DFT results

Within GGA-PBEsol, Cd4HgZnTe6 in P3m1 is found to have an atomic volume of 33.2 Å³ per atom.
Within GGA-PBEsol, MoGe2 in P6222 (+1.5% biaxial strain in the (0001) plane) is found to have an atomic volume of 15.1 Å³ per atom. When unstrained MoGe2 (Pnma) is measured, the volume is 15.65 Å³/atom (diffraction).
TiRh7 in Fm-3m (-1% biaxial strain in the (110) plane) was studied in MS-B86bl (remark: doubtful: the k-mesh, or the interpolation on it, may be too coarse), where its density of electronic states g(E) within roughly 0.2 eV on either side of the Fermi level equals 0.801 states/eV per atom.
Pb4HgO5 in I4/m was studied in GGA-PBEsol, where its electron effective mass m* equals 0.32 mₑ.
TaSiGe in P3112 (-0.8% uniaxial strain along [0001]) was studied in HSE03, where its theoretical Eg equals 0.00 eV. Measurements on unstrained TaSiGe (phase not stated) find a band gap of 0 eV (metallic, no gap).
Within r²SCAN, HfCrIr2 in P2/m is found to have a density of electronic states g(E) within roughly 0.2 eV on either side of the Fermi level of 0.726 states/eV per atom.
Ca2VO4 in I4/mmm was studied in HSE, where its heat of formation equals -2.91 eV/atom.
Ta4Mo in R-3m was studied in HSE, where its density of electronic states g(E) within roughly 0.2 eV on either side of the Fermi level equals 0.787 states/eV per atom, its polycrystalline shear modulus in the Voigt-Reuss-Hill approximation equals 77.25 GPa, its E_Hill equals 207.3 GPa, its C11 equals 304.5 GPa, its C12 equals 180.8 GPa and its C13 equals 159.6 GPa.
Within HSE, Pb3CdSSe3 in Imm2 is found to have a theoretical direct gap Eg,dir of 1.582 eV and a hole effective mass (harmonic mean over directions) of 0.224 mₑ.
Within r²SCAN, Lu2TaNbO8 in P2 is found to have a theoretical Eg of 4.00 eV.
ZnIrF6 in P-31c was studied in GGA-PBEsol, where its cell parameter a equals 4.950 Å, its c equals 9.288 Å, its mass density equals 6.262 g/cc and its average nearest-neighbor distance ⟨dNN⟩ equals 1.954 Å.
ErTeBr in Pmmn (on the lattice of ErSeBr) was studied in rVV10, where its average nearest-neighbor distance ⟨dNN⟩ equals 2.841 Å and its average distance from the Te site to its 4 nearest neighbors equals 3.034 Å.
Within SOGGA, Zr3Ta3In2 in I4mm is found to have a theoretical Eg of 0.00 eV.
Re8Ge in I4/mmm was studied in r²SCAN+rVV10, where its atomic volume equals 14.7 Å³ per atom.
Within HSE12s+SOC, C11H12FIN4O3 in P1 (under 1 GPa) is found to have a theoretical direct gap Eg,dir of 3.944 eV and a hole effective mass (harmonic mean over directions) of 2.099 mₑ.
LaAuAl in P-6m2 was studied in DFT-LDA, where its density of electronic states g(E) within roughly 0.2 eV on either side of the Fermi level equals 0.996 states/eV per atom and its Fermi-surface average of vF equals 3.222 10⁵ m/s.